{"formula": "Ni2MoS2Se4", "sg": "No. 156", "xc": "HSEsol", "calculated VBM–CBM gap [eV]": 0.00}
{"formula": "V2S5", "sg": "Pmmn", "xc": "HSE06+D3(BJ)", "calculated VBM–CBM gap [eV]": 1.21}
{"formula": "MgZnGa", "sg": "No. 107", "xc": "WC", "calculated VBM–CBM gap [eV]": 0.00}
{"formula": "Ni3Sn4", "sg": "No. 12", "xc": "HISS", "calculated VBM–CBM gap [eV]": 0.00, "experimental value": "band gap = 0 eV (metallic, no gap)"}
{"formula": "Ba2ZnS3", "sg": "No. 62", "case": "-0.8% biaxial strain parallel to (001)", "xc": "r²SCAN", "calculated VBM–CBM gap [eV]": 2.37, "experimental value": "unstrained Ba2ZnS3 (Pnma): band gap = 3.18 eV (powder, optical absorption spectrum)"}
{"formula": "C4H5NO4S", "sg": "P-1", "xc": "GW (G0W0@r2SCAN)", "calculated VBM–CBM gap [eV]": 6.56}
{"formula": "AuRhO2", "sg": "No. 166", "case": "under +3.6% shear between [1-100] and [0001]", "xc": "PBEsol", "calculated VBM–CBM gap [eV]": 0.29}
{"formula": "Pb2S3", "sg": "No. 14", "case": "1 GPa", "xc": "HSE06", "calculated VBM–CBM gap [eV]": 0.44}
{"formula": "HfZr2Pt2NiAl3", "sg": "Ima2", "xc": "HSE12s", "calculated VBM–CBM gap [eV]": 0.00}
{"formula": "Co3Pt", "sg": "No. 139", "xc": "PBEsol", "calculated VBM–CBM gap [eV]": 0.00}
{"formula": "YRh3B2", "sg": "No. 191", "xc": "vdW-DF2", "calculated VBM–CBM gap [eV]": 0.00}
{"formula": "CrAsSe4", "sg": "No. 12", "case": "↑↑ spin arrangement", "xc": "HSEsol", "calculated VBM–CBM gap [eV]": 0.00}
{"formula": "ZrSi2", "sg": "Cmcm", "xc": "TPSS", "calculated VBM–CBM gap [eV]": 0.00, "experimental value": "band gap = 0 eV (metallic, no gap)"}
{"formula": "TiGeO4", "sg": "No. 82", "case": "constrained to the SiGeO4 lattice", "xc": "HSE06", "calculated VBM–CBM gap [eV]": 6.19}
{"formula": "NiGe3S2Te2", "sg": "R-3m", "xc": "PBEsol+DMFT", "calculated VBM–CBM gap [eV]": 0.00}
{"formula": "BaTi2AlO6", "sg": "No. 8", "case": "uniaxial ε_[001] = +2%, ε_⊥ = 0", "xc": "HSE06", "calculated VBM–CBM gap [eV]": 1.80}
{"formula": "Cs2IrF6", "sg": "No. 225", "case": "+3% biaxial strain parallel to (111)", "xc": "PBEsol", "calculated VBM–CBM gap [eV]": 0.00}
{"formula": "C8H7BrO2", "sg": "No. 2", "case": "8 GPa", "xc": "DSH", "calculated VBM–CBM gap [eV]": 3.87}
{"formula": "beta-SrSi2", "xc": "r2SCAN-L", "calculated VBM–CBM gap [eV]": 0.00, "experimental value": "SrSi2 (P4132): band gap = 0.04 eV (infrared optical conductivity)"}
{"formula": "Sc2TaC2", "sg": "No. 15", "case": "-3% biaxial strain parallel to (001)", "xc": "AM05", "calculated VBM–CBM gap [eV]": 0.00}
{"formula": "Au2Mg", "sg": "No. 194", "xc": "PBEsol", "calculated VBM–CBM gap [eV]": 0.00}
{"formula": "MgAgAlSe3", "sg": "No. 8", "case": "-3% [010] uniaxial strain", "xc": "evGW0@r2SCAN", "calculated VBM–CBM gap [eV]": 2.29}
{"formula": "AgF2H", "sg": "No. 166", "xc": "HSE06@PBE", "calculated VBM–CBM gap [eV]": 3.53}
{"formula": "BaAg2SiSe2Te2", "sg": "No. 42", "case": "uniaxial ε_[001] = +3%, ε_⊥ = 0", "xc": "HSE06", "calculated VBM–CBM gap [eV]": 1.37}
{"formula": "LiInO2", "sg": "R-3m", "xc": "r²SCAN", "calculated VBM–CBM gap [eV]": 2.39, "experimental value": "LiInO2 (I41/amd): optical gap = 4.0 eV (from a Tauc plot, at an unstated temperature, by diffuse reflectance, on a powder)"}
{"formula": "Ag4In3Sn3", "sg": "No. 13", "xc": "HSE06", "calculated VBM–CBM gap [eV]": 0.00}
{"formula": "HfWZr2Si4", "sg": "No. 25", "case": "constrained to the HfWTi2Si4 lattice", "xc": "HSE06", "calculated VBM–CBM gap [eV]": 0.00}
{"formula": "ZnO", "sg": "No. 87", "xc": "r2SCANh", "calculated VBM–CBM gap [eV]": 2.36, "experimental value": "ZnO (phase not stated): band gap = 3.35 eV (bulk literature value)"}
{"formula": "Bi6O8Se", "sg": "No. 148", "xc": "GW (G0W0@HSE06)", "calculated VBM–CBM gap [eV]": 3.06}
{"formula": "Nb", "sg": "No. 227", "xc": "GW (G0W0@PBEsol)", "calculated VBM–CBM gap [eV]": 0.00, "experimental value": "Nb (phase not stated): band gap = 0 eV (a metal, no gap)"}
{"formula": "Pt3CuSi6", "sg": "No. 166", "xc": "vdW-DF-C09", "calculated VBM–CBM gap [eV]": 0.00}
{"formula": "Ba2SrZn3In9", "sg": "No. 42", "xc": "HSE06", "calculated VBM–CBM gap [eV]": 0.00}